ordered Si0.5Ge2.5N4 (space group Pm, No. 6), [010]–[001] shear strain: +0.75% | GLLB-SC | theoretical bandgap 4.18 eV
AlB3N2P2 (space group R3m, No. 160), pressure: 9 GPa | GFN1-xTB (tight binding) | theoretical minimum direct band gap 0.352 eV
ZrGeO4 (space group Cmmm, No. 65), +3% [100] uniaxial strain | GGA-PBEsol | cell volume per atom 11.3 Å³ per atom [experiment: unstrained ZrGeO4 (I41/a): volume = 10.41 Å³/atom (diffraction)]
MgGd6Si2S14 (space group P3, No. 143) | PBE+U | largest single-site spin moment (m_max) 6.860 μB
tetragonal scheelite NaO4I, +3% biaxial strain parallel to (001), zero out-of-plane strain | GGA-PBE | conduction-band effective mass 0.58 m0
ordered Hg0.8Cd0.2Se0.2Te0.8 (space group I-4, No. 82) | SevenNet-l3i5 (machine-learned potential) (remark: without LO-TO splitting) | ω_max(Γ) 145 1/cm
SnSi5Ge6 (space group C2, No. 5), -2% biaxial strain parallel to (010) | GGA-PBEsol | longest Si–neighbour distance in the first coordination sphere 2.414 angstrom | out-of-plane strain ε⊥ for the (010) orientation 1.560 %
rhombohedral SbI3, +2% biaxial strain parallel to (0001) | PBE+D3(BJ) | a-axis lattice constant 7.535 angstrom | cell parameter along the c axis 20.22 angstrom | mass per unit volume 5.036 g/cm3 | mean nearest-neighbour (NN) spacing 3.019 angstrom | minimum first-shell coordination distance d_min of Sb 3.019 angstrom | longest Sb–neighbour distance in the first coordination sphere 3.067 angstrom [experiment: unstrained SbI3 (BiI3 type, rhombohedral, R-3): a = 7.466, c = 20.89 Å (hexagonal axes); unstrained SbI3 (R-3): density = 4.92 g/cm³ (290 K)]
LaBiAl2O6 (space group I-42m), on the lattice of LaYAl2O6 | GGA-PBEsol | theoretical minimum direct band gap 2.676 eV
NaLiSiH6 (space group F-43m, No. 216), -0.5% [111] uniaxial strain | PET-OMAD-S (machine-learned potential) | wavenumber of the lowest-lying optical phonon at the Brillouin zone centre (negative if imaginary) -147.6 1/cm
W (space group I4/mmm, No. 139) | PBE+rVV10L | cell volume per atom 16.4 Å³ per atom [experiment: W (Im-3m): volume = 15.85 Å³/atom (298 K, diffraction)]
hexagonal-diamond Ge, -0.75% biaxial strain parallel to (0001) | r²SCAN | cell volume per atom 22.6 Å³ per atom [experiment: unstrained Ge (Fd-3m): volume = 22.63 Å³/atom (diffraction)]
YGa2AlN4 (space group I-4m2), on the lattice of YSc2AlN4 | GGA-PBEsol (remark: doubtful) | DOS within ~0.2 eV of EF 0.046 states/eV per atom
Si4CGe3 (space group Pm, No. 6), +2.4% [001] uniaxial strain | GGA-PBE | longest C–neighbour distance in the first coordination sphere 2.225 angstrom | mean lateral strain ε_lat -0.336 %
Ga6N5P (space group P-6m2, No. 187) | SevenNet-l3i5 (machine-learned potential) (remark: doubtful: it includes the strain energy of another functional's geometry) | formation energy per atom 0.30 eV atom⁻¹
Ti2IrPdSi4 (space group Pm, No. 6), -3% biaxial strain parallel to (001) | GGA-PBE | cell volume per atom 14.6 Å³ per atom
WN (space group Fm-3m) | GGA-PBE | DOS within ~0.2 eV of EF 0.668 states/eV per atom | energy relative to wurtzite 402.7 meV/atom
bunsenite (NiO) | r²SCAN (remark: not the ground state) | mass per unit volume 6.749 g/cm3 | mean nearest-neighbour (NN) spacing 2.095 angstrom | a-axis lattice constant 4.189 angstrom | average nearest-neighbor distance at the 6-coordinate Ni site 2.095 angstrom [experiment: density = 6.809 g/cm³ (bunsenite, X-ray), a = 4.178 Å (rock salt (B1), cubic description, powder X-ray diffraction)]
TiWSe2 (space group P-3m1, No. 164) | PET-OMat-S (machine-learned potential) | formation energy per atom -0.28 eV atom⁻¹
NiSb2 (space group Pnnm), +1.6% biaxial strain in the (010) plane, other dimensions held | r²SCAN | mean nearest-neighbour (NN) spacing 2.557 angstrom | minimum first-shell coordination distance d_min of Sb 2.557 angstrom | longest Sb–neighbour distance in the first coordination sphere 2.911 angstrom
ordered W0.5Mo0.5STe (space group P3m1, No. 156), +4.5% biaxial strain parallel to (0001), zero out-of-plane strain | PBE+D3(BJ) | elastic strain energy 52.28 meV/atom | mean in-plane stress (negative in compression) 8.335 GPa
Sn4Hf3GeN8 (space group Pm, No. 6), +1% biaxial strain parallel to (100) | LDA | a-axis lattice constant 5.293 angstrom | lattice constant b 5.897 angstrom | cell parameter along the c axis 8.023 angstrom | mass per unit volume 7.924 g/cm3 | mean nearest-neighbour (NN) spacing 2.017 angstrom | minimum first-shell coordination distance d_min of Sn 2.171 angstrom
4H-Ag (space group P63/mmc), +4.5% shear strain between [0001] and [11-20] | PBE+D3(BJ) (remark: doubtful: the differences between the cells may be largely numerical noise or rounding) | DOS within ~0.2 eV of EF 0.274 states/eV per atom
HfSnSe4, nanosheet | PW91 | DOS within ~0.2 eV of EF 0.191 states/eV per atom
CsCl-type RuSi (space group Pm-3m), -3% uniaxial strain along [001] | RPBE | cell volume per atom 12.6 Å³ per atom
ordered In0.5Ga0.5P0.5Sb0.5 (space group Pm, No. 6), -0.75% [100] uniaxial strain | PET-OMAD-S (machine-learned potential) | elastic strain energy 0.215 meV/atom | applied uniaxial stress (σ > 0 for tension) -0.341 GPa
Li2CuSb (space group F-43m), -1% biaxial strain in the (001) plane | GGA-PBEsol (remark: without LO-TO splitting) | ω_max(Γ) 371 1/cm
Hf2Ni2Sn (space group P4/mbm, No. 127), +0.5% [001] uniaxial strain | SevenNet-0 (machine-learned potential) | elastic strain energy 0.064 meV/atom | applied uniaxial stress (σ > 0 for tension) 0.241 GPa
cubic Laves phase ZrMn2, ferromagnetic configuration | GGA-PBE | theoretical bandgap 0.00 eV
Sr3Ga (space group Fm-3m, No. 225) | r²SCAN | formation energy per atom 0.00 eV atom⁻¹
ordered Hf0.5Ti0.5NbCN (space group P3m1, No. 156), -1% [11-20] uniaxial strain | r²SCAN | mean lateral strain ε_lat 0.219 %
Al2NAs (space group P3m1, No. 156) | PBE+D3(BJ) | formation energy per atom -0.44 eV atom⁻¹